Calculated properties

When Ti2MoAl3 in Cmmm is calculated with PET-MAD-S 1.6 (machine-learned potential), the volume is 15.7 Å³/atom.
We ran HISS on Ag3SeO4F in P-43m and found that its volume is 15.0 Å³/atom.
We ran MACE-MPA-0 (machine-learned potential) on ZnHg2Cd2STe4 in Cm and found that its volume is 33.1 Å³/atom.
We ran r2SCAN on Pb2Pd in I4/mcm and found that its volume is 23.6 Å³/atom. When Pb2Pd (I4/mcm) is measured, the volume is 22.95 Å³/atom (diffraction).
We ran LDA on HgTi2Cl4 in C2/m (at 2 GPa) and found that its volume is 20.8 Å³/atom.
We ran HSE06 on TiNbAl2 in P4/mmm and found that its volume is 16.2 Å³/atom.
We ran PET-MAD-S 1.6 (machine-learned potential) on TiCaF6 in C2/m and found that its volume is 17.4 Å³/atom. In experiments on TiCaF6 (R-3m), the volume is 16.99 Å³/atom (diffraction).
We ran r2SCAN on BeCdSeTe in Pmm2 (+0.5% biaxial strain in the (100) plane) and found that its volume is 25.6 Å³/atom.
We ran HSE06 on AgMgS2O6 in C2/m and found that its volume is 13.6 Å³/atom.
We ran LDA on AuPt5 in P4/mmm (+2.4% biaxial strain in the (001) plane) and found that its volume is 15.1 Å³/atom.
We ran PET-OMAD-S (machine-learned potential) on Mo3Bi in Pm-3n and found that its volume is 16.9 Å³/atom.
We ran rev-vdW-DF2 on TiZrIn2 in P4mm and found that its volume is 21.6 Å³/atom.